Computed values

HSE06 run on FeV2TeO5 (space group Cm) finished: largest spin moment on one atom = 2.401 μB
HSE06 run on CaPdO3 (space group P6_3/mmc), external pressure of 12 GPa finished: calculated smallest direct gap = 3.369 eV, hole mass (harmonic mean over directions) = 2.014 m_e
r²SCAN run on Fe5Ir (space group Amm2) (remark: doubtful: it includes the strain energy of another functional's geometry) finished: formation energy = 0.36 eV/atom
GGA-PBEsol run on Cr2AsTe6 (space group P-31m) finished: formation energy = -0.09 eV/atom
GGA-PBEsol run on Fe3Sn2 (space group R-3m), +3% [0001] uniaxial strain, lateral dimensions fixed finished: mean distance to the nearest neighbour = 2.569 Å, shortest distance from Sn to its first shell of neighbours = 2.627 Å, longest distance from Sn to its first shell of neighbours = 3.032 Å
r2SCAN+D3(BJ) run on Al6Te7Se (space group Pm) finished: shortest distance from Al to its first shell of neighbours = 2.527 Å, longest distance from Al to its first shell of neighbours = 3.384 Å
rVV10 run on Sn6H18F2N2Pd (space group C2/m) finished: formation energy = -0.02 eV/atom
MACE-MPA-0 (machine-learned potential) run on CuAlSTe (space group Ama2) finished: transverse speed of sound in a polycrystal = 2.094 km/s, elastic Debye temperature = 245.3 K
rev-vdW-DF2 run on NbPtS2Se2 (space group Pm), external pressure of 1 GPa finished: calculated band gap = 0.00 eV
EAM (force field) run on nickel monoaluminide (space group R-3m) finished: bulk modulus = 150 GPa [expt.: NiAl (Pm-3m): bulk modulus 158 GPa]
MACE-MPA-0 (machine-learned potential) run on Co2Pt2PdNi (space group P4mm) finished: elastic constant C44 = 123.5 GPa, Poisson's ratio (Hill average) = 0.308, longitudinal speed of sound in a polycrystal = 4.904 km/s, transverse speed of sound in a polycrystal = 2.582 km/s, elastic Debye temperature = 361.6 K
LDA run on scandium orthotantalate (space group P2_1), strained +3% in shear between [100] and [010] (remark: doubtful) finished: hole mass (harmonic mean over directions) = 3.375 m_e
GGA-PBEsol run on Ag4Mg5Tl (space group P4/mmm), +4.5% biaxial strain in the (001) plane, other dimensions held finished: reflectance at 589 nm = 82.11 %, refractive index at 589 nm = 1.081, extinction coefficient at 589 nm = 4.455, refractive index at 193 nm = 0.504, extinction coefficient at 193 nm = 1.242
HSE06 run on Co3Fe (space group Pmmn) finished: magnetic moment = 2.17 μB/atom
SevenNet-0 (machine-learned potential) run on Sr4Si3O10 (space group I4/mmm) finished: shear modulus (Hill average) = 95.41 GPa, Young's modulus (Hill average) = 236.8 GPa, elastic constant C11 = 246.2 GPa, elastic constant C12 = 106.5 GPa, elastic constant C13 = 106.5 GPa, elastic constant C33 = 240.0 GPa
GGA-PBEsol run on VMoPt8 (space group P4/m) finished: volume = 14.7 Å³/atom
WC run on MnFe5PtCo (space group Amm2) finished: density of states within about 0.2 eV of the Fermi level = 0.852 states/eV per atom, spin polarisation near the Fermi level = 11.87 %, largest spin moment on one atom = 2.703 μB
r²SCAN run on Li6TaBiO8 (space group Fmm2), -3% [010] uniaxial strain, lateral dimensions fixed finished: calculated smallest direct gap = 2.699 eV
mBEEF run on SrHOBr (space group P63mc) finished: hole mass (harmonic mean over directions) = 1.530 m_e
optB86b-vdW run on Ba2Pt3CuSn4 (space group P-4m2), +4.5% uniaxial strain parallel to [001] finished: calculated band gap = 0.00 eV
HSE06 run on chalcopyrite silver thioaluminate, strained +1.5% in shear between [110] and [001] finished: calculated band gap = 3.17 eV [expt.: unstrained AgAlS2 (I-42d): band gap 3.13 eV (single crystal, room-temperature gap)]
GGA-PBEsol run on Sn2Ge2SSe3 (space group I4/mmm) finished: lowest optical phonon at the zone centre (negative if imaginary) = -122.3 cm⁻¹
r²SCAN run on BaSrZn2Sn2 (space group P-3m1), ε_biax = -0.8% in the (0001) plane finished: strain normal to the (0001) plane = 0.631 %
r2SCAN+SOC run on TiMo2Al2 (space group P4/mbm) finished: formation energy = -0.27 eV/atom